First-principles data

- NiAu₄ (space group I4/m), (101) surface, 10.0 Å thick layer: DFT-r2SCAN mean distance to the closest neighbouring atom 2.685 Å, z_max − z_min of the slab's atomic positions 9.174 Å, minimum nearest-neighbour distance 2.627 Å
- MgGa₂Te₄ (space group R3̄m): r²SCAN+D3(BJ) calculated minimum direct band gap 0.311 eV
- CaAg₂Zn₂ (space group I4/mmm), neutral Ag vacancy, 25-site supercell: MS-B86bl density of states N(E) averaged over approximately E_F ± 0.4 eV 0.434 states/eV per atom
- Ti₂Rh₃ (space group I4/mmm), (001) surface, 22.4 Å thick layer: DFT-HSE06 workfunction 4.21 eV
- Sc₂Bi₂Sb₂Te₉ (space group Cm), atomically thin sheet, thickness of 2 layers: MACE-MPA-0+D3(BJ) (machine-learned potential) energy of cleavage 0.42 J m⁻²
- Ni₄Zn₃Ge (space group Fmmm): WC density of states N(E) averaged over approximately E_F ± 0.4 eV 0.483 states/eV per atom
- WMo₄S₅Se₅ (space group Cm), atomically thin sheet, thickness of 2 layers: optB88-vdW (remark: doubtful) electron affinity χ 4.39 eV
- orthorhombic calcium hafnate (space group Pnma), neutral Hf vacancy, 40-site supercell: DFT-PBEsol net spin magnetization integrated over the cell 4 μB, maximum site-projected spin moment 0.552 μB
- tetragonal double perovskite barium holmium tantalate: DFT-PBEsol lattice parameter a 5.912 Å, c-axis length 8.439 Å, D_calc 8.067 g/cm3, mean distance to the closest neighbouring atom 2.175 Å, minimum nearest-neighbour distance 1.994 Å
- ZrTi₃N (space group Pm3̄m), neutral Ti antisite on the Zr site, 35-site supercell: DFT-HSE06 density of states N(E) averaged over approximately E_F ± 0.4 eV 0.741 states/eV per atom
- Sr₄SSe₃ (space group P2/c): vdW-DF3-opt1 (remark: doubtful: it includes the strain energy of another functional's geometry) E_f -2.21 eV atom⁻¹
- Ga₅Al₂P₇ (space group R3m), neutral P vacancy (site 3 of 7), 42-atom simulation cell, with respect to the elemental phases: DFT (LDA) (remark: doubtful: it includes the strain energy of another functional's geometry) formation energy E_f 3.60 eV
- VRu2Ga (space group Fm-3m): DFT-r2SCAN lattice parameter a 5.973 Å; vs measured: a = 5.989 Å
- ZrTi₄Ir (space group C2/m), (100) surface, 16.1 Å thick layer: DFT (LDA) calculated electronic band gap 0.00 eV
- Ag₃Sn (space group P6₃/mmc), (101̄0) surface, 10.3 Å thick layer: v2-sregTM workfunction 4.36 eV
- Tl₂PbZrSe₄ (space group C2/c), Hf-for-Zr substitution, substituted fraction x = 1/4: MACE-MPA-0 (machine-learned potential) energy of substitution -0.04 eV
- Hf₃TaS₂Te₃Se₃ (space group Pm): rVV10 E_f -1.02 eV atom⁻¹
- Ta₂WCo₉, slab cut parallel to the (0001) plane, around 12 Å thick, {111} surface in the parent cubic setting: DFT-r2SCAN calculated electronic band gap 0.00 eV
- beta-LaYbS₃: DFT-PBEsol (remark: doubtful: two programs disagree under PBEsol) volume 22.9 A^3/atom; vs measured: volume = 23.58 Å³/atom (diffraction)
- ZrWMoN₂ (space group Cc): PET-MAD-S 1.6 (machine-learned potential) volume 12.2 A^3/atom
- LaAu2 (space group Imma), (110) surface, 3.9 Å film: DFT-PBEsol density of states N(E) averaged over approximately E_F ± 0.2 eV 0.737 states/eV per atom
- beta-lithium aluminum hydride, (001) surface, 13.0 Å thick layer: DFT-PBEsol electron affinity χ 2.56 eV
- TaSn₂S₂Se₄ (space group P3m1): r²SCAN+D3(BJ) lattice parameter a 3.667 Å, c-axis length 18.42 Å
- Ga₄AlPSb₄ (space group R3m), (112̄0) surface, 8.5 Å thick layer: DFT (LDA) E_vac − E_VBM 4.89 eV